Simulation summary

When TaSn$_2$S$_6$ (tantalum tin sulfide) (space group R$\bar{3}$) is calculated with rVV10, the average DOS within approximately ±0.2 eV of the Fermi level is 0.256 states/eV per atom, the polycrystalline shear modulus in the Voigt-Reuss-Hill approximation is 20.46 GPa, the Young's modulus E in the Hill approximation is 51.82 GPa, the single-crystal elastic constant C11 is 116.1 GPa, the single-crystal elastic constant C12 is 36.78 GPa and the single-crystal elastic constant C13 is 14.67 GPa.

When BiCrCl$_6$ (bismuth chromium chloride) (space group C2) is calculated with HSE06, the calculated E$_{gap}$ is 3.2 eV.

When PbBaNCl (space group Pmm2) (at p = 4.5 GPa) is calculated with r2SCAN, the maximum distance from Pb to its first-shell neighbors is 2.293 angstrom and the relative change in volume ΔV/V$_0$ is -9.702 %.

We ran MN12-SX on Li$_2$Rb$_2$SeTe (space group P4mm) and found that its calculated E$_{gap}$ is 2.6 eV.

We ran PBEsol on high-pressure clinoenstatite (magnesium metasilicate) (space group C2/c) (+2% (100) biaxial strain) (remark: doubtful) and found that its hole conductivity effective mass (directional harmonic mean) is 2.881 m₀.

We ran r2SCAN on Co6NiSn2Si2 (space group P3m1) (on the lattice of Co6NiGe2Si2) and found that its mean nearest-neighbor separation is 2.309 angstrom and its average distance from the Sn site to the atoms in its nearest-neighbour shell is 2.565 angstrom.

We ran HSE06 on the Fe-Sn compound FeSn$_4$ (space group P4/mcc) and found that its bulk modulus B is 68 GPa.

When C$_{16}$H$_8$N$_2$ (space group P$\bar{1}$) is calculated with r2SCAN+D4, the average volume per atom is 10 Å³/atom. In experiments on it, the volume is 10.40 Å³/atom (293 K, diffraction).